First-principles data

Crystal	Space group	System	Theory	Remark	Result	measured
tetragonal Mg2GdAg	No. 139	-	MACE-MPA-0 (machine-learned potential)	-	mean atomic volume 23 A^3/atom	-
monoclinic VCr2	No. 11	with the lattice vectors of VMo2	LDA	-	average DOS within approximately ±0.2 eV of the Fermi level 0.928 states/eV per atom	-
tetragonal MgPd4Au4	No. 139	-	r2SCAN	-	cell parameter a 8.440 Å; unit-cell parameter c 4.082 Å; density 14.14 g/cm^3; mean nearest-neighbor separation 2.811 Å	-
TaNi2	Fd-3m	-	EAM (force field)	-	v_L (polycrystal) 4.513 km/s; polycrystalline shear wave velocity 2.326 km/s; Debye temperature from elastic constants 332.9 K	-
monoclinic CdHg2S3	No. 9	-	r2SCAN0	-	optical absorption threshold at 10 per micron 2.192 eV; R at 589 nm 24.45 %; n at 589 nm 2.911; k at 589 nm 0.341; n at 193 nm 2.317; k at 193 nm 0.899	-
D03 Fe3Ge	-	+0.5% strain applied along the [111] axis	PBEsol	-	cell parameter a 5.639 Å; density 8.896 g/cm^3; mean nearest-neighbor separation 2.438 Å; distance from germanium to the closest atom in its first coordination shell 2.438 Å; largest Ge–ligand distance in the first coordination shell 2.452 Å; average lateral strain -0.118 %	Fe3Ge (Fm-3m): a = 5.77 Å (nanostructure, HAADF-STEM)
monoclinic Ge2H12B2N2	No. 14	under 4 GPa pressure	GW (G0W0@PBEsol)	-	theoretical lowest direct bandgap 5.351 eV	-
Y3RuSn3Ge2	P-62m	-0.75% uniaxial strain along [1-100]	r2SCAN	-	average lateral strain 0.602 %	-
trigonal BaIrGeO6	No. 149	(0001) biaxial strain, ε_∥ = +2%, ε_⊥ = 0	HSE06	-	net magnetization 0.3 μB/atom	-
orthorhombic FeNi	No. 51	-	mBEEF	-	net magnetization 1.8 μB/atom	Fe0.5Ni0.5 (alloy, Fm-3m): saturation moment per atom = 1.56 μB (single crystal, 300 K, disordered, volume magnetization)
Ba3Mg2Cu2As4	P-3m1	-1% uniaxial strain along [11-20]	HSE06	-	theoretical electronic band gap 0.8 eV	-
triclinic CuCoCl3I	No. 1	-	LDA	-	average DOS within approximately ±0.2 eV of the Fermi level 0.855 states/eV per atom; spin polarization near E_F -59.59 %; highest spin magnetic moment among all atomic sites 2.417 μB	-
tetragonal BaNb7O9	No. 123	-	r2SCAN	-	average DOS within approximately ±0.4 eV of the Fermi level 0.237 states/eV per atom	-
triclinic C11H17NO3	No. 1	uniaxial ε_[001] = +1.5%, ε_⊥ = 0	HSE06+D3(BJ)	-	theoretical lowest direct bandgap 5.684 eV	-
orthorhombic NOF	No. 19	-	DSH	-	theoretical electronic band gap 7.1 eV	-
GaAlSb2	P3m1	-	HISS	-	electron effective mass m* 0.12 m_e	-
MgPd5Zn2	I4/mmm	-	r2SCAN	-	mean atomic volume 15 A^3/atom	-
cubic Mg4La4CdAg3In4	No. 215	-	HSE06	-	theoretical electronic band gap 0.0 eV	-
rhombohedral Hf3Cu2AgS8	No. 166	-	HSE06	-	theoretical electronic band gap 0.0 eV	-
cubic Ni3Sb	No. 221	-	PBEsol	-	formation energy -0.2 eV per atom	Ni3Sb (δ, Pmmn): formation enthalpy = -0.195 eV/atom
hexagonal WSe2	No. 187	(0001)-plane biaxial strain: -3%	r2SCAN+rVV10	-	ΔE vs. the undeformed cell 30.07 meV/atom; average in-plane stress (tensile positive) -7.880 GPa	-
EuCo4P3	P4/mmm	+2% biaxial strain in the (001) plane, other dimensions held	PBEsol	-	average DOS within approximately ±0.2 eV of the Fermi level 0.685 states/eV per atom; spin polarization near E_F 25.54 %; highest spin magnetic moment among all atomic sites 6.684 μB; ΔE vs. the undeformed cell 13.16 meV/atom; average in-plane stress (tensile positive) 7.494 GPa	-
rhombohedral Sr2AuO2I	No. 166	-	AM05	doubtful: it includes the strain energy of another functional's geometry	formation energy -1.9 eV per atom	-
rhombohedral WTi2Mo2C5	No. 160	-	LAK	-	average DOS within approximately ±0.2 eV of the Fermi level 0.456 states/eV per atom	-
monoclinic Mo5Fe3Ni2	No. 8	under 10 GPa pressure	r2SCAN	-	net magnetization 0.8 μB/atom	-
trigonal H2NiO2	No. 164	-	HSE06	-	theoretical electronic band gap 4.6 eV	optical gap = 3.7 eV (approximate, p-type, discharged electrode material, optical absorption)
cubic TaZn2	No. 227	-	SevenNet-l3i5 (machine-learned potential)	-	incompressibility 144 GPa	-
monoclinic TaPdTe4	No. 8	(100)-plane biaxial strain: +0.5%	r2SCAN+rVV10	-	cell parameter a 14.06 Å; length of lattice vector b 3.837 Å; unit-cell parameter c 6.519 Å; density 8.249 g/cm^3; mean nearest-neighbor separation 2.706 Å; distance from palladium to the closest atom in its first coordination shell 2.711 Å	-
SiC2N4	Pn-3m	+1.2% biaxial strain in the (111) plane	DD-PBE0	doubtful: the step to a band edge, which was taken from another method's bands, may not hold here	theoretical electronic band gap 7.3 eV	-
cubic ScCa2TaO6	No. 225	-	MACE-MPA-0 (machine-learned potential)	-	formation energy -3.2 eV per atom	-
monoclinic NaTlIn2Cl4	No. 10	-	PET-OMat-S (machine-learned potential)	-	incompressibility 20 GPa	-
tetragonal UPtGa5	No. 123	-	PBEsol	doubtful	net magnetization 0.1 μB/atom	-